Calculated properties

compound; space group; case; method; atomic volume [Å3/atom]; lab value
cubic SnNF; F-43m, No. 216; -; PBE+U; 12.4; -
rhombohedral PtTe; R-3m, No. 166; +2% axial strain in the [1-100] direction; PBE+D3(BJ); 22.4; unstrained PtTe (R-3m): volume 22.65 Å³/atom (diffraction)
trigonal MgGeN2; P3m1, No. 156; -0.8% axial strain in the [0001] direction; PET-OMat-S (machine-learned potential); 12.3; -
trigonal ordered Hf0.5Ti0.5S2; P-3m1, No. 164; -; LDA; 19.0; -